DFT results

With DFT-PBE, we obtain for Nb₂Se₃ (No. 11) an atomic volume of 21 Å3/atom. In experiments on Nb2Se3 (P21/m), the volume is 20.02 Å³/atom (diffraction).
With DFT-PBEsol, we obtain for MgSO4 (Cmcm) (-1.5% biaxial strain in the (001) plane) an atomic volume of 11 Å3/atom. In the lab, unstrained MgSO4 (Cmcm) shows a volume of 11.03 Å³/atom (300 K, diffraction).